HSE06 hybrid DFT run on BeSnPAs in I212121 finished: calculated E_g (direct) = 1.548 eV
DFT-LDA run on Mg₆Ir₂Cu in P3̄m1 finished: heat of formation = -0.23 eV per atom
PET-MAD-S 1.6+D3(BJ) (machine-learned potential) run on Mg₂Cd₄ZnTe₇ in R3m finished: volume per atom = 33.1 Å³ per atom
r2SCAN meta-GGA run on BeIn₂SnAs₂P₂ in C2, under 1 GPa finished: volume per atom = 23.6 Å³ per atom
DFT (PBEsol) run on In₃GaSb₄ in Amm2 (remark: without LO-TO splitting) finished: maximum zone-center phonon frequency (no LO-TO splitting) = 193 cm-1
r²SCAN+D3(BJ) run on TiAs₂O₆F₂ in P3̄m1 finished: volume per atom = 13.8 Å³ per atom
r2SCAN meta-GGA run on Cs₃AuC₄N₄ in R3c finished: heat of formation = -0.28 eV per atom
r2SCAN meta-GGA run on BaAlAuGa₂ in Imm2 finished: electrical resistivity at 300 K = 22.3 μΩ cm
DFT (PBEsol) run on Ba₂Mg₃Al in R3̄m finished: volume per atom = 30.2 Å³ per atom; vs measured: Ba2Mg3Al (P63/mmc): volume = 29.41 Å³/atom (293 K, diffraction)
DFT-LDA run on PbTi₂SnO₆ in Amm2, +2.4% (001) biaxial strain finished: calculated E_g (direct) = 1.036 eV
GFN1-xTB (tight binding) run on niobium in Fddd, +0.75% (010) biaxial strain (remark: doubtful: it relaxed to a cell whose proportions differ from the given one's by over 8%) finished: strain energy per atom = 0.580 meV per atom, average in-plane stress (tensile positive) = 0.533 GPa
r2SCAN meta-GGA run on HfSnGe₂O₈ in Cmmm finished: density ρ = 7.296 g/cc, average nearest-neighbor distance = 1.925 Å, unit-cell parameter a = 6.473 Å, length of lattice vector b = 6.587 Å, unit-cell parameter c = 6.090 Å, avg. NN distance at the Sn site (6 neighbors) = 2.053 Å
DFT (PBEsol) run on La₃ZrO in Pm3̄m finished: electrical resistivity at 300 K = 42.1 μΩ cm
MS0 run on AgMn₂GaTe₄ in I4̄2m finished: CBM effective mass = 0.71 m_0
r2SCAN meta-GGA run on CdZnSeTe in I212121, at 8 GPa finished: volume per atom = 25.3 Å³ per atom
r²SCAN+SOC run on AgIn₃Sb₂Te₂ in P4̄m2 finished: volume per atom = 34.7 Å³ per atom